Measurements on ZnS (P63mc) find a band gap of 3.89 eV (2H). When hexagonal ZnS is calculated with WC, the theoretical direct band gap is 2.150 eV.
When B2AsSb (space group P-4m2) (+2.4% biaxial strain in the (001) plane) is calculated with PBEsol, the polycrystalline transverse sound velocity is 4.165 km/s and the Debye temperature from elastic wave velocities is 538.1 K.
When TiPt2Al (space group #99) is calculated with PBEsol (remark: without LO-TO splitting), the highest-frequency Γ mode without LO–TO splitting is 313 cm⁻¹.
When CsCl-type RbI is calculated with SCAN, the hole effective mass m_h* harmonically averaged over directions is 0.914 m₀.
We ran PBEsol on LiAlGeO4 (space group #82) and found that its E_form is -2.33 eV atom⁻¹.
When cubic Rb2Se (+1.5% (001) biaxial strain, out-of-plane dimension fixed) is calculated with HSE06@PBE, the theoretical direct band gap is 2.849 eV.
When NiAs-type ScTe is calculated with PBEsol, the elastic constant C13 is 66.76 GPa, the elastic constant C33 is 109.6 GPa, the elastic constant C44 is 68.67 GPa, the Drude ħω_p (rms average over x, y and z) is 3.223 eV, the basal-plane Drude plasma energy ħω_p is 2.930 eV and the c-axis unscreened plasma energy is 3.741 eV.
When TaB2 (P6/mmm) is measured, the bulk modulus is 336.3 GPa (AlB2-type hexagonal, powder, equation of state from high-pressure X-ray diffraction). When AlB2-type TaB2 is calculated with PET-OMAD-S (machine-learned potential), the B_0 is 268 GPa.
We ran LDA on Hf3VN4 (space group #221) (remark: not the ground state; doubtful: it includes the strain energy of another functional's geometry) and found that its E_form is -1.89 eV atom⁻¹.
As measured, ZrB2 (P6/mmm) has a resistivity of 10 μΩ cm (AlB2-type hexagonal, ceramic, 300 K, four-probe ac resistivity). When AlB2-type ZrB2 is calculated with PBEsol, the resistivity ρ at 300 K is 4.8 μΩ·cm.
We ran PBEsol on AlGa3P4 (space group #121) and found that its frequency of the lowest Γ-point optical mode (negative values denote imaginary frequencies) is 105.5 cm⁻¹, its average κ_L at 300 K is 51.54 W/(m K), its phonon thermal conductivity κ_ph in the plane normal to c at 300 K is 51.67 W/(m K), its κ_ph ∥ c at 300 K is 51.27 W/(m K) and its average lattice thermal conductivity of the isotopically pure crystal at 300 K is 53.07 W/(m K).
When antifluorite Na2Se is calculated with HSE06@PBE, the theoretical electronic band gap is 2.96 eV.
Experiment gives Cu (Fm-3m) a shear modulus of 48.3 GPa (293 K, 99.9% purity), a Young's modulus of 130 GPa (soft), a C11 of 176.2 GPa (single crystal, extrapolated to 0 K) and a C12 of 119.9 GPa (single crystal, 298 K). When Cu (space group #225) is calculated with LDA, the average DOS within approximately ±0.2 eV of the Fermi level is 0.276 states/eV per atom, the ⟨v_F⟩ is 11.57 10⁵ m/s, the shear modulus (VRH average) is 70.52 GPa, the Young's modulus (Voigt–Reuss–Hill average) is 189.4 GPa, the elastic constant C11 is 248.5 GPa and the elastic constant C12 is 176.7 GPa.
In experiments on unstrained RbBr (rocksalt, Fm-3m), the bulk modulus is 13 GPa (293 K). We ran PBE on RbBr (space group Fm-3m) (on the lattice of RbI) and found that its B_0 is 4 GPa.
Experimentally, ScN (Fm-3m) has a volume of 11.46 Å³/atom (diffraction). We ran PBEsol on cubic ScN and found that its mean atomic volume is 11.2 Å³ per atom.
When rhombohedral Al4C3 (space group R-3m) is calculated with PBE, the theoretical direct band gap is 2.030 eV.
Experiment gives Sn (Fd-3m) a C11 of 69 GPa (gray tin, 300 K), a C12 of 29.3 GPa (gray tin, 300 K) and a C44 of 36.2 GPa (inelastic neutron scattering). Experiment gives Sn (tetragonal, I41/amd) a shear modulus of 20.4 GPa (polycrystal). Experiment gives Sn (β, I41/amd) a Young's modulus of 50 GPa (298 K). When α-Sn is calculated with PBEsol, the average DOS within approximately ±0.4 eV of the Fermi level is 0.088 states/eV per atom, the shear modulus (VRH average) is 21.89 GPa, the Young's modulus (Voigt–Reuss–Hill average) is 55.91 GPa, the elastic constant C11 is 62.30 GPa, the elastic constant C12 is 31.54 GPa and the elastic constant C44 is 27.74 GPa.
In the lab, Li3Sb (Fm-3m) shows a = 6.576 Å and a density of 3.29 g/cm³ (β). When beta-Li3Sb is calculated with PBEsol, the lattice parameter a is 6.484 angstrom, the crystallographic density D_x is 3.475 g/cm³ and the average nearest-neighbor distance is 2.808 angstrom.
We ran PBEsol on CsCl-type MgPd (remark: without LO-TO splitting) and found that its highest-frequency Γ mode without LO–TO splitting is 250 cm⁻¹.
In the lab, In0.5Ga0.5N (alloy, wurtzite, P63mc) shows a band gap of 1.75 eV (film, 295 K, optical absorption). When InGaN2 (space group R-3m) (on the lattice of ScGaN2) is calculated with PBEsol, the theoretical electronic band gap is 0.79 eV.
We ran r2SCAN on CoSn (space group Pm-3m) (on the lattice of CoGa) and found that its average DOS within approximately ±0.2 eV of the Fermi level is 0.791 states/eV per atom, its ⟨v_F⟩ is 2.825 10⁵ m/s, its spin polarisation near the Fermi level is -66.63 %, its largest atomic spin magnetic moment is 0.585 μB, its Drude ħω_p (rms average over x, y and z) is 5.862 eV and its (ρλ)_avg over directions is 8.268 10⁻¹⁶ Ω m².
We ran RPBE on rock-salt MgS (space group Fm-3m) (+2% biaxial strain in the (001) plane) and found that its hole effective mass m_h* harmonically averaged over directions is 0.506 m₀, its E_strained − E_unstrained is 5.965 meV atom⁻¹ and its average in-plane stress (σ_xx + σ_yy)/2 (tensile > 0) is 2.530 GPa.
In experiments on InAs (P63mc), a = 4.274 Å (wurtzite). In experiments on InAs (cubic, F-43m), the density is 5.67 g/cm³ (298 K). When wurtzite InAs (space group #186) is calculated with PBEsol, the crystallographic density D_x is 5.580 g/cm³, the average nearest-neighbor distance is 2.635 angstrom, the lattice parameter a is 4.297 angstrom, the length of lattice vector c is 7.062 angstrom and the mean bond length between the As site and its 4 nearest neighbours is 2.637 angstrom.
We ran LDA on K2Mg2SbP (space group #74) and found that its mean atomic volume is 26.7 Å³ per atom.